| Compound | Space group | Theory | Remark | Result | expt. |
|---|---|---|---|---|---|
| ThSi | Pnma, #62 | vdW-DF3-opt2 | - | a-axis lattice constant 7.939 Å; unit-cell parameter b 4.119 Å; unit-cell edge length c 5.875 Å | a = 7.88, b = 4.15, c = 5.89 Å (diffraction, on the paper's own axes) |
| Pb2VO2(SeO3)2Cl | P2_1, #4 | HSEsol | - | a-axis lattice constant 8.332 Å; unit-cell parameter b 5.242 Å; unit-cell edge length c 10.697 Å; β 112.27 ° | a = 8.333, b = 5.317, c = 10.71 Å (single crystal, 293 K, single-crystal X-ray diffraction, on the paper's own axes) |
| SrGeO3 | Pm-3m | hybrid DFT (HSE06) | - | a-axis lattice constant 3.797 Å | - |
| LuRh2 Laves phase | - | HSEsol | - | a-axis lattice constant 7.342 Å | a = 7.412 Å (C15 Cu2Mg type) |
| HoIr | Pm-3m | HSE06+D3 | - | a-axis lattice constant 3.332 Å | a = 3.383 Å (CsCl type) |
| A15 Cr3Ga | - | vdW-DF2 | - | a-axis lattice constant 4.679 Å | a = 4.652 Å |
| 1T-NiTe2 | P-3m1, #164 | PBE+D3 | D3 may have made this false | a-axis lattice constant 3.846 Å; unit-cell edge length c 5.106 Å | a = 3.85 Å (hP3) |
| L21 Ni2TiIn | - | revPBE+D3 | - | a-axis lattice constant 6.019 Å | a = 6.099 Å (Cu2MnAl type) |
| cyanospinel K2Hg(CN)4 | - | rVV10 | - | a-axis lattice constant 12.773 Å | a = 12.79 Å (H1_1 (spinel type), diffraction) |
| NaCl-type PrAs | - | vdW-DF-cx | - | a-axis lattice constant 6.017 Å | a = 6.009 Å (NaCl type) |
| layered LiVO2 | R-3m, #166 | LAK | - | a-axis lattice constant 2.939 Å; unit-cell edge length c 14.581 Å | a = 2.84, c = 14.7 Å (α-NaFeO2 type) |
| tetradymite-type Sb2Te2Se | R-3m | SCAN | - | a-axis lattice constant 4.212 Å; unit-cell edge length c 30.779 Å | a = 4.178, c = 29.896 Å (rhombohedral tetradymite, 300 K, hexagonal setting, powder XRD) |
| NbI5 | P-1, #2 | DFT (PBE) | - | a-axis lattice constant 7.638 Å; unit-cell parameter b 8.145 Å; unit-cell edge length c 10.781 Å; unit-cell parameter α 109.57 °; β 91.14 °; interaxial angle gamma 115.73 ° | a = 7.591, b = 10.322, c = 6.977 Å (X-ray diffraction, on the paper's own axes) |
| scacchite (MnCl2) | - | PBE+U | - | a-axis lattice constant 3.771 Å; unit-cell edge length c 20.229 Å | a = 3.69, c = 17.51 Å (C19) |
| skutterudite CoAs3 | Im-3, #204 | optB86b-vdW | - | a-axis lattice constant 8.216 Å | a = 8.204 Å |
| Os2Si3 | Pbcn, #60 | vdW-DF2 | - | a-axis lattice constant 11.547 Å; unit-cell parameter b 9.185 Å; unit-cell edge length c 5.765 Å | a = 11.094, b = 8.927, c = 5.551 Å (diffraction, on the paper's own axes) |
| TiBe12 | I4/mmm, #139 | r²SCAN+rVV10 | - | a-axis lattice constant 7.317 Å; unit-cell edge length c 4.149 Å | a = 7.35 Å (Mn12Th type) |
| orthorhombic CaCl2 | Pnnm, #58 | LAK | - | a-axis lattice constant 6.202 Å; unit-cell parameter b 6.488 Å; unit-cell edge length c 4.147 Å | a = 6.261, b = 6.429, c = 4.167 Å (298 K, X-ray powder diffraction, on the paper's own axes) |
| CaGeO3 perovskite | Pnma, #62 | HSEsol | - | a-axis lattice constant 5.241 Å; unit-cell parameter b 7.381 Å; unit-cell edge length c 5.212 Å | a = 5.261, b = 5.27, c = 7.447 Å (orthorhombic GdFeO3-type perovskite, single crystal, 300 K, Pbnm setting, single-crystal X-ray diffraction, on the paper's own axes) |
| MgCu2 | Fd-3m | PBE+D3 | - | a-axis lattice constant 6.910 Å | a = 7.027 Å (C15 Cu2Mg type) |
| hexagonal Sc3In | - | RPBE | - | a-axis lattice constant 6.495 Å; unit-cell edge length c 5.282 Å | a = 6.42, c = 5.18 Å (X-ray diffraction) |
| TlAsSe2 | P21/c | BLYP | it relaxed far from the starting structure | a-axis lattice constant 6.773 Å; unit-cell parameter b 29.484 Å; unit-cell edge length c 13.952 Å; β 112.80 ° | - |
| omeiite (OsAs2) | Pnnm, #58 | optB86b-vdW | - | a-axis lattice constant 5.448 Å; unit-cell parameter b 6.225 Å; unit-cell edge length c 3.033 Å | a = 5.406, b = 6.175, c = 2.994 Å (298 K, diffraction, on the paper's own axes) |
| Ba3MgTa2O9 | P-3m1, #164 | BEEF-vdW | - | a-axis lattice constant 5.842 Å; unit-cell edge length c 7.176 Å | a = 5.774, c = 7.095 Å (perovskite, ceramic) |